trigonal Sc3Zn2Ga (11-20) surface [P-3m1], 7.0-Å-thick slab by HSE06 → calculated bandgap energy 0.00 eV
orthogersdorffite (nickel arsenic sulfide), (010) facet, 11.2-Å-thick slab by PBEsol → calculated bandgap energy 0.00 eV
tetragonal Be3ZnO4 (100) surface [I-42m], 8.0-Å-thick slab by HSE06 → calculated bandgap energy 1.95 eV
MgLaCuZn [F-43m], (110) surface, 4.9 Å film by HISS → calculated bandgap energy 0.00 eV
monoclinic Mn3Fe6CoNi5 [Cm] by PBEsol+DMFT → calculated bandgap energy 0.00 eV
cubic Ti6In2O (111) surface [Fm-3m], 19.1-Å-thick slab by r2SCAN+rVV10 → calculated bandgap energy 0.00 eV
tetragonal SrPd2ZnAl (100) surface [I-4m2], 6.3-Å-thick slab by HSE06 → calculated bandgap energy 0.00 eV
trigonal ordered In0.75Ga0.25As (11-20) surface [P3m1], 8.4-Å-thick slab by HISS+SOC → calculated bandgap energy 1.94 eV [experiment: bulk In0.75Ga0.25As (alloy, F-43m): band gap 0.57 eV (12 K, band-to-band photoluminescence peak)]
triclinic ScMg2Cu2 [P-1] by HSE12s → calculated bandgap energy 0.00 eV
orthorhombic AuAg (001) surface [Pmma], 20.0-Å-thick slab by PBEsol+D3(BJ) → calculated bandgap energy 0.00 eV
hexagonal Mg5Cu [P-62m] by r2SCAN → calculated bandgap energy 0.00 eV
orthorhombic BeHgS2 [Pmn2_1] by r2SCAN → calculated bandgap energy 1.40 eV
rhombohedral BaSrZnAl [R3m] by HSE06 → calculated bandgap energy 0.00 eV
tetragonal TiW4 (110) surface [I4/m], 5.0-Å-thick slab by r2SCAN+rVV10 → calculated bandgap energy 0.00 eV
monoclinic TaNb2Al9 (100) surface [C2/m], 8.5-Å-thick slab by BEEF-vdW → calculated bandgap energy 0.00 eV
cubic BaPbAlBiO6 [F-43m] by LDA (remark: doubtful: the gap is so narrow that the bands may be crossed or inverted) → calculated bandgap energy 0.04 eV
tetragonal Cs2PtH4 (100) surface [P4_2/mnm], 12.2-Å-thick slab by HSE06 → calculated bandgap energy 3.96 eV
tetragonal Li2BaGeO4 (100) surface [I-42m], 10.8-Å-thick slab by HISS+SOC → calculated bandgap energy 5.31 eV
SrAuP [P-6m2], (11-20) surface, 4.3 Å film by HSE06 → calculated bandgap energy 0.77 eV
tetragonal FePt2Ni (100) surface [I-4m2], 3.7-Å-thick slab by HSE06 → calculated bandgap energy 0.00 eV
orthorhombic La3PAs2 (001) surface [Immm], 6.4-Å-thick slab by HSE06 (remark: doubtful: the run may have ended in a false, metastable or unconverged electronic or spin state) → calculated bandgap energy 0.00 eV
tetragonal Ru2RhNi2Al5 (110) surface [P4mm], 4.2-Å-thick slab by HSE06 → calculated bandgap energy 0.00 eV
tetragonal MoFe2Pt3 (110) surface [P4/mmm], 7.6-Å-thick slab by WC → calculated bandgap energy 0.00 eV
rhombohedral Sr2CaAs2O8 [R-3m] by TASK → calculated bandgap energy 6.22 eV
cubic ordered Ta0.5Nb0.5W (110) surface [Fm-3m], 4.5-Å-thick slab by HSE06 → calculated bandgap energy 0.00 eV
monoclinic Sc6GeTe5 (010) surface [C2/m], 12.2-Å-thick slab by HSE06 → calculated bandgap energy 0.00 eV
tetragonal Cs5HBr4 (001) surface [I4/mmm], 17.6-Å-thick slab by HSE06 → calculated bandgap energy 3.55 eV
monoclinic NaO2Cl (100) surface [C2/c], 5.8-Å-thick slab by r2SCAN → calculated bandgap energy 3.57 eV
PtFeO2 [R-3m], (11-20) surface, 5.6 Å film by HSE06 (remark: doubtful) → calculated bandgap energy 0.67 eV
monoclinic SbNO [Cc] by HSE06 → calculated bandgap energy 2.62 eV
trigonal MgBe2N2 (10-11) surface [P-3m1], 13.6-Å-thick slab by HISS → calculated bandgap energy 4.12 eV
tetragonal MoCu (110) surface [P4/mmm], 9.1-Å-thick slab by PBEsol → calculated bandgap energy 0.00 eV